First-principles data

GW (G0W0 from LDA) run on w-boron arsenide finished: theoretical direct gap E_g,dir = 2.815 eV [observed: BAs (zinc blende, F-43m): smallest direct gap = 4.12 eV (300 K, spectroscopic ellipsometry)]
HSEsol run on Hf2S8TiZr (space group Pmm2, No. 25), pressurized to 4.5 GPa finished: theoretical direct gap E_g,dir = 1.224 eV
DFT-HSE06 run on MgCdNF (space group P3m1), at 3 GPa finished: theoretical direct gap E_g,dir = 0.249 eV
DFT-HSE06 run on MoSe2Te2W (space group P3m1, No. 156) finished: theoretical direct gap E_g,dir = 1.632 eV
PBEsol0 run on BrCl4Cu5 (space group I4/mmm, No. 139) finished: theoretical direct gap E_g,dir = 4.277 eV
DFT-PBE run on AlGaInSb3 (space group Cm, No. 8), initial space group Cm, form 2 finished: theoretical direct gap E_g,dir = 0.319 eV
PBEsol+D3 run on MgO8Zn7 (space group R3m, No. 160) finished: theoretical direct gap E_g,dir = 0.958 eV
DFT-HSE06 run on rock-salt CsCl (space group Fm-3m) finished: theoretical direct gap E_g,dir = 6.131 eV [observed: CsCl (Pm-3m): band gap = 8.3 eV]
DFT-PBEsol run on h-BN-type magnesium oxide, wurtzite-type initial configuration finished: theoretical direct gap E_g,dir = 3.272 eV [observed: MgO (Fm-3m): band gap = 7.8 eV]
GW (G0W0 from PBE) run on BrCl2CsSn perovskite (space group P4/mmm, No. 123) finished: theoretical direct gap E_g,dir = 1.272 eV [observed: BrCl2CsSn (alloy, Pm-3m): band gap = 2.42 eV (diffuse reflectance)]
LAK run on ZrSiO4 (space group P63mc), +1% biaxial strain in the (0001) plane finished: theoretical direct gap E_g,dir = 4.966 eV
SCAN run on chalcopyrite silver aluminum selenide finished: theoretical direct gap E_g,dir = 1.544 eV [observed: band gap = 2.55 eV (chalcopyrite)]